Task: estimate the PBEsol result for AlNV2 (P63/mmc, hexagonal).
Answer: density of states within about 0.2 eV of the Fermi level 0.671 states/eV per atom, shear modulus (Hill average) 137.4 GPa, Young's modulus (Hill average) 332.2 GPa, elastic constant C11 354.2 GPa, elastic constant C12 68.53 GPa and elastic constant C13 128.8 GPa

Task: estimate the HISS result for Ni3Ti5 (P4/mmm, tetragonal).
Answer: density of states within about 0.4 eV of the Fermi level 0.570 states/eV per atom

Q: What does r²SCAN+D3(BJ) give for a 2D sheet of MoSe6V2 (C2/m, monoclinic) (1 layer)?
A: The energy of formation is -0.6 eV/atom.

Q: What does PBEsol give for a (100)-oriented Co2MoPt surface (I-4m2, tetragonal) (7.3 Å film)?
A: The net moment is 0.4 μB/atom.

Q: What does PBEsol give for a (110)-oriented PdZn2Zr3 surface (P4/mmm, tetragonal) (9.4 Å film)?
A: The calculated band gap is 0.0 eV.

Q: What does PBEsol give for a (10-10)-oriented Cu3La2Si surface (P63/mmc, hexagonal) (4.8 Å film)?
A: The density of states within about 0.2 eV of the Fermi level is 0.950 states/eV per atom.

Task: estimate the r²SCAN+SOC result for a (110)-oriented CuRh8 surface (I4/mmm, tetragonal) (22.6 Å film).
Answer: density of states within about 0.2 eV of the Fermi level 1.643 states/eV per atom

Q: What does N12 give for MnSiSr (P4/nmm, tetragonal)?
A: The volume is 23 Å³/atom.

Task: estimate the HSE06 result for a (111)-oriented Cu3Au-type MnPd3 surface (6.7 Å film).
Answer: work function 4.8 eV

Q: What does HSE06 give for Si substituting for Sb in BiCu2K4Sb (Amm2, orthorhombic) (1 in 4) (remark: doubtful: it includes the strain energy of another functional's geometry)?
A: The substitution energy is 2.3 eV.

Q: What does r2SCAN give for a (110)-oriented CN3Nb2Ti2 surface (P4mm, tetragonal) (8.7 Å film)?
A: The mean distance to the nearest neighbour is 2.086 Å, the distance between the film's outermost nuclei is 6.945 Å and the shortest distance between two atoms is 1.989 Å.

Q: What does optPBE-vdW give for a (100)-oriented Br5Fr4Rb surface (Immm, orthorhombic) (10.2 Å film)?
A: The electron affinity is 2.2 eV.

Task: estimate the HSE06 result for Ba substituting for K (site 1 of 2) in K3O9PbTa2 (P-3m1, trigonal) (1 in 6).
Answer: substitution energy -5.6 eV

Task: estimate the HSE06 result for a (110)-oriented As2Cs2Ga2O surface (C2/m, monoclinic) (11.4 Å film).
Answer: surface energy 0.3 J/m2

Q: What does r²SCAN+D3(BJ)-ATM give for Sr2Cu3Al6 (P-62m)?
A: The energy of formation is -0.2 eV/atom.

Q: What does LDA give for a 2D sheet of Br6Ca2Pb (C2/m, monoclinic) (1 layer)?
A: The ionization energy is 7.5 eV.

Task: estimate the MVS result for a (11-20)-oriented AlAsInSb surface (R3m, rhombohedral) (10.8 Å film).
Answer: ionization energy 5.4 eV

Q: What does HSE06 give for a neutral Sc vacancy (14-fold site) in CuIr2Sc3 (Cmmm, orthorhombic) (24-atom cell)?
A: The density of states within about 0.4 eV of the Fermi level is 0.403 states/eV per atom.

Q: What does r2SCAN give for Cd substituting for Co in CoNb3S6 (P6322, hexagonal) (1 in 4)?
A: The lattice constant a is 5.781 Å, the lattice constant c is 12.12 Å, the mean distance from the doped site to its 6 nearest neighbours is 2.674 Å and the change in volume per atom is 4.692 %.

Task: estimate the LDA result for a (110)-oriented As2W surface (Cmc21, orthorhombic) (12.6 Å film).
Answer: work function 4.0 eV

Task: estimate the PBEsol result for Cr substituting for Al in D03 AlCu3 (1 in 8) (remark: doubtful).
Answer: substitution energy 1.9 eV

Q: What does LDA give for a (110)-oriented CoGa2Ru surface (Fm-3m, cubic) (6.2 Å film)?
A: The density of states within about 0.2 eV of the Fermi level is 1.080 states/eV per atom, the spin polarisation near the Fermi level is -25.95 % and the largest spin moment on one atom is 0.472 μB.

Q: What does r2SCAN give for CaMgZn2Al2 (P-3m1)?
A: The lattice constant a is 4.396 Å and the lattice constant c is 7.100 Å.

Q: What does PBEsol give for a (10-10)-oriented Al6MnSi2 surface (P-62m, hexagonal) (5.9 Å film)?
A: The mean distance to the nearest neighbour is 2.510 Å, the distance between the film's outermost nuclei is 4.143 Å and the shortest distance between two atoms is 2.444 Å.

Task: estimate the r2SCAN result for a (001)-oriented BaNiSn surface (P213, cubic) (13.7 Å film).
Answer: calculated band gap 0.0 eV

Q: What does WC give for a (110)-oriented Nb5Ru3 surface (P4/mmm, tetragonal) (4.5 Å film) (remark: doubtful: it includes the strain energy of another functional's geometry)?
A: The surface energy is 2.5 J/m2.

Q: What does optB86b-vdW give for neutral interstitial B in SSb3Te2 (P-3m1, trigonal) (48-atom cell, from the pure elements) (remark: doubtful: it includes the strain energy of another functional's geometry)?
A: The defect formation energy is 2.5 eV.

Q: What does r2SCAN give for neutral In on the Sn site in In2SnTe (I-42d, tetragonal) (32-atom cell, from the pure elements)?
A: The defect formation energy is 0.6 eV.

When LiO2 (Fm-3m) is measured, the volume is 8.59 Å³/atom (diffraction).
Task: estimate the HSE06 result for LiO2 (Pbca).
Answer: volume 10 Å³/atom

Q: What does r2SCAN give for a neutral Fe vacancy in FePt3 (I4/mmm, tetragonal) (32-atom cell)?
A: The mean outward shift of the defect site's first shell of neighbours is -0.013 Å and the largest shift of a host atom is 0.023 Å.

Q: What does PBEsol give for Se substituting for C in rock-salt CNb (1 in 16)?
A: The substitution energy is 2.2 eV.

Q: What does r2SCAN give for a (110)-oriented MgRhZr2 surface (P4mm, tetragonal) (6.8 Å film)?
A: The surface energy is 1.7 J/m2.